## IrNiGeSi (Pm)
DFT (PBEsol) results
density of states within about 0.2 eV of the Fermi level: 0.355 states/eV per atom

## cubic Cs2IBr (Fm-3m, No. 225), (001) plane strained biaxially by -1.6%
PBEsol0 results
computed smallest direct gap: 5.885 eV

## BAlAsSb (P3m1)
DFT (PBEsol) results
density of states within about 0.2 eV of the Fermi level: 0.265 states/eV per atom
mean Fermi velocity: 5.398 10⁵ m/s

## kyawthuite (BiSbO4) (C2/c, No. 15), +3.6% shear deformation between [010] and [001]
DFT (PBEsol) results
mean distance to the nearest neighbour: 2.022 Å
shortest distance from O to its first shell of neighbours: 1.963 Å
longest distance from O to its first shell of neighbours: 2.319 Å

## h-BN (P63/mmc, No. 194), -0.8% [1-100] uniaxial strain
HSE06@PBE results
remark: doubtful: the k-points may have missed a band edge, or a crossing of bands
computed band gap: 4.8 eV
observed: unstrained BN (P63/mmc): optical gap = 5.96 eV (deep-UV photoluminescence)

## anatase TiO2, +3% shear deformation between [100] and [001]
DFT (PBEsol) results
lowest optical phonon at the zone centre (negative if imaginary): 140.3 cm⁻¹
mean electronic relative permittivity: 6.718
long-wavelength refractive index (mean over directions): 2.592
observed: unstrained TiO2 (anatase, I41/amd): electronic permittivity = 6.25 (at 600 nm), refractive index = 2.52

## trigonal AlBN2 (P3m1, No. 156), (0001) plane strained biaxially by -1%
DFT (PBEsol) results
lowest optical phonon at the zone centre (negative if imaginary): 151.9 cm⁻¹

## trigonal InY2AlN4 (P3m1, No. 156)
DFT-LDA results
remark: doubtful
hole mass (harmonic mean over directions): 1.808 m_e

## Al6P2As3Sb (Cm), +1.6% uniaxial strain along [001], other dimensions held
DFT (PBE) results
remark: without LO-TO splitting
top optical phonon: 383 cm-1

## monoclinic Mg2Nb2CrO8 (C2/c, No. 15)
PBE+U results
volume: 12 Å³/atom

## monoclinic Li2Fe2TeO6 (C2/m, No. 12)
PBE+U results
energy of formation: -1.8 eV/atom

## orthorhombic Mn3C (Cmcm, No. 63), at 6 GPa
r2SCAN+rVV10 results
remark: doubtful
density of states within about 0.2 eV of the Fermi level: 1.004 states/eV per atom

## CdZnTe2 (R3m)
PET-OMAD-S (machine-learned potential) results
lowest optical phonon at the zone centre (negative if imaginary): 36.33 cm⁻¹

## trigonal In3Al3N5P (P3m1, No. 156), (0001) plane strained biaxially by -0.75%
r2SCAN0 results
computed band gap: 0.4 eV

## rhombohedral Y3InGaN5 (R3m, No. 160)
DFT-LDA results
volume: 13 Å³/atom

## tetragonal LaNbO4 (P-4m2, No. 115), constrained to the YNbO4 lattice
HSE06+D3(BJ) results
computed band gap: 2.5 eV
observed: unstrained LaNbO4 (monoclinic fergusonite, C2/c): band gap = 4.35 eV (powder, UV-vis diffuse reflectance)

## monoclinic Mn3PtTe4 (C2/m, No. 12), ferromagnetic order
WC results
density of states within about 0.4 eV of the Fermi level: 0.765 states/eV per atom
spin polarisation near the Fermi level: -25.98 %
largest spin moment on one atom: 3.351 μB

## Pd
DFT (PBE) results
elastic constant C44: 63.07 GPa
observed: C44 = 71.73 GPa (cubic, single crystal, 300 K)

## WMoSe4, atomically thin sheet, biaxial strain ε_∥ = -0.5%
GLLB-SC results
hole mass (harmonic mean over directions): 0.544 m_e

## EuCa (P4/mmm)
DFT (PBEsol) results
remark: not the ground state
energy of formation: 0.0 eV/atom

## tetragonal ZrOS (I-4m2, No. 119)
BLYP results
remark: doubtful: it includes the strain energy of another functional's geometry
energy of formation: -2.2 eV/atom

## Ni4N (Pm-3m), +1% biaxial strain in the (110) plane
DFT (PBEsol) results
density: 8.237 g/cm³
mean distance to the nearest neighbour: 1.988 Å
shortest distance from Ni to its first shell of neighbours: 1.838 Å
longest distance from Ni to its first shell of neighbours: 2.626 Å
strain normal to the (110) plane: -1.126 %

## Re3Mn3Pt2 (P-6m2)
PET-OMat-S (machine-learned potential) results
energy of formation: -0.1 eV/atom

## orthorhombic Ta2O5 (Cmmm, No. 65)
DFT-LDA results
density: 7.769 g/cm³
mean distance to the nearest neighbour: 1.921 Å
lattice constant a: 3.810 Å
lattice constant b: 12.92 Å
lattice constant c: 3.837 Å
shortest distance from Ta to another atom: 1.889 Å
observed: Ta2O5 (α, tetragonal): density = 8.53 g/cm³ (X-ray)

## HfPdSi4 (Amm2), at 4 GPa
DFT (PBE) results
density of states within about 0.2 eV of the Fermi level: 0.450 states/eV per atom

## MgHgBr4 (P-4m2)
PBE+D3(BJ) results
volume: 32 Å³/atom

## TiSn2S4Se2, sheet
WC results
remark: doubtful: the gap is so narrow that the bands may be inverted
mean electron mass: 0.78 m_e

## Lu2CoRu5B4 (Cmmm), -1% biaxial strain in the (010) plane
DFT (PBEsol) results
lattice constant a: 5.381 Å
lattice constant b: 9.229 Å
lattice constant c: 5.892 Å
density: 10.87 g/cm³
mean distance to the nearest neighbour: 2.253 Å
shortest distance from Co to its first shell of neighbours: 2.087 Å

## Sr3ZrTi2O9 (P4/mmm)
DFT (PBE) results
energy of formation: -3.1 eV/atom

## tetragonal LaNi2Ge2 (I4/mmm, No. 139), at 8 GPa
DFT-LDA results
density of states within about 0.2 eV of the Fermi level: 0.747 states/eV per atom

## HfS2, atomically thin sheet, biaxial strain ε_∥ = +1.5%
DFT (PBEsol) results
remark: without LO-TO splitting
top optical phonon: 316 cm-1

## BeCd3S2Se2 (P3m1)
DFT (PBEsol) results
hole mass (harmonic mean over directions): 0.332 m_e
shear modulus (Hill average): 18.04 GPa
Young's modulus (Hill average): 49.19 GPa
elastic constant C11: 77.65 GPa
elastic constant C12: 45.51 GPa